DFT results

Cu2MgI4 (I-42m) / MACE-MPA-0+D3(BJ) (machine-learned potential) / energy of formation: -0.73 eV/atom
Al3In4NP6 (R3m), in the unit cell of In4Al3NAs6 / DFT-r2SCAN / mean distance to the nearest neighbour: 2.433 Å / mean distance from the P site to its 4 nearest neighbours: 2.523 Å
SnSi2 (Pmna), uniaxial strain ε = +2% along [010] / DFT-r2SCAN / volume: 24.3 Å³/atom
ZnAu2MgBa (F222), F222 atomic arrangement / optB88-vdW / density of states within about 0.4 eV of the Fermi level: 0.451 states/eV per atom
2H-tungsten(IV) selenide, strained +3.38% in shear between [11-20] and [1-100] / r2SCAN+rVV10 / hole mass (harmonic mean over directions): 0.826 m_e / energy relative to the unstrained cell: 5.883 meV/atom / shear stress: 2.683 GPa; vs observed: WSe2 (1H monolayer, P63/mmc): hole mass = 0.42 m_e (monolayer, doped, scanning SET compressibility)
HfO3 (Cmcm), -0.5% (010) biaxial strain / r2SCAN+D3(BJ) / calculated smallest direct gap: 3.844 eV
SnGeO4 (I-4) / optB86b-vdW / volume: 18.1 Å³/atom
carbon ditelluride (Pbcn) / DFT (LDA) / volume: 29.1 Å³/atom
IrTiO4 (Pmmm) / DFT-PBEsol / longitudinal speed of sound in a polycrystal: 7.024 km/s / transverse speed of sound in a polycrystal: 3.497 km/s / elastic Debye temperature: 533.9 K
beta′-RuTa / DFT (LDA) / density of states within about 0.2 eV of the Fermi level: 0.993 states/eV per atom / mean Fermi velocity: 5.038 10⁵ m/s
Ta2PbBaO6 (P4/mmm), +1% (001) biaxial strain / DFT-PBEsol / volume: 13.6 Å³/atom
MnRhNiAl (Pmmm), on the lattice of MnRhNiGa / DFT-PBEsol / net moment: 1.09 μB/atom
YIn2ScN4 (Pmm2) / DFT-HSE06 / calculated smallest direct gap: 2.660 eV
W3VS8 (P-6m2), on the lattice of W3VSe8 / r2SCAN+rVV10 / net moment: 0.09 μB/atom
ZrMnLi2Se4 (P2/m), ferromagnetic (100) sheets with alternating magnetization / DFT-PBEsol / volume: 19.5 Å³/atom
Pd7Cr3 (C2/m), ferromagnetic (010) sheets with alternating magnetization / DFT-PBEsol / calculated band gap: 0.00 eV